Simulation summary

Formula	Symmetry	System	measured	Functional	Remark	Result
zinc metastannate (ZnSnO3)	P2/c	under biaxial strain of -3% in the (001) plane, other dimensions fixed	unstrained ZnSnO3 (R-3): optical gap = 3.7 eV (at an unstated temperature, by optical absorption)	rev-vdW-DF2	-	calculated electronic band gap 0.0 eV
CdAs	Pbca	-	-	BLYP	doubtful: the gap is so narrow that the bands may be crossed or inverted	calculated electronic band gap 0.1 eV
cubic spinel zinc indate	-	-	-	PBE+D3	-	atomic volume 13 Å^3/atom
TaW2	Fmmm	under biaxial strain of -2.4% in the (001) plane	-	EAM (force field)	without LO-TO splitting	highest phonon wavenumber at q = 0 (without LO–TO splitting) 201 cm^-1
BaSrHf2O6	Fm-3m	-	-	HSE06@PBE	-	calculated electronic band gap 5.5 eV
PdPtGeSi	Pm	-	-	MACE-MPA-0 (machine-learned potential)	-	min. optical phonon freq. at Γ (imag. as negative) 49.93 cm^-1
HfO8Ti2Zr	Pmm2	uniaxial ε_[001] = +3.6%, ε⊥ = 0	-	HSE06+D3(BJ)-ATM	-	calculated electronic band gap 3.7 eV
W3Mo	Pm-3n	-	-	GGA-PBEsol	-	density of states within about 0.2 eV of the Fermi energy 0.344 states/eV per atom
C2Ge5Sn3	Imm2	under biaxial strain of -1.5% in the (001) plane	-	GGA-PBE	-	E(ε) − E(0) 3.827 meV/atom; average in-plane stress (σxx + σyy)/2 (tensile > 0) -1.814 GPa
AlGaO3	R3c	under biaxial strain of +1% in the (11-20) plane	-	MACE-MPA-0 (machine-learned potential)	-	atomic volume 9 Å^3/atom
Cd2HgSSe2	I-4m2	-	-	r²SCAN	-	c13 48.22 GPa; c33 63.80 GPa; c44 22.46 GPa; Voigt-Reuss-Hill Poisson ratio ν_VRH 0.371; longitudinal acoustic velocity (polycrystalline average) 3.482 km s⁻¹; shear sound speed (polycrystalline) 1.575 km s⁻¹
AlO8VZn4	P2/m	+1.6% [001] uniaxial strain	-	GGA-PBE	-	maximum distance from Al to its first-shell neighbors 1.957 angstrom; average Poisson strain -0.341 %
GeSb2Te7Y2	P3m1	under biaxial strain of -3% in the (0001) plane	-	LDA	-	E(ε) − E(0) 15.04 meV/atom; average in-plane stress (σxx + σyy)/2 (tensile > 0) -2.745 GPa
Hg4S7SeZn4	P3m1	-	-	PBE+D3(BJ)	doubtful: the gap is so narrow that the bands may be crossed or inverted	calculated minimum direct band gap 0.112 eV
Al2O6SrZr	P4/mmm	-	-	GGA-PBEsol	-	me* 0.59 m0
Cd6S3Se2Te	P3m1	under biaxial strain of +0.75% in the (0001) plane	-	SevenNet-l3i5 (machine-learned potential)	-	atomic volume 29 Å^3/atom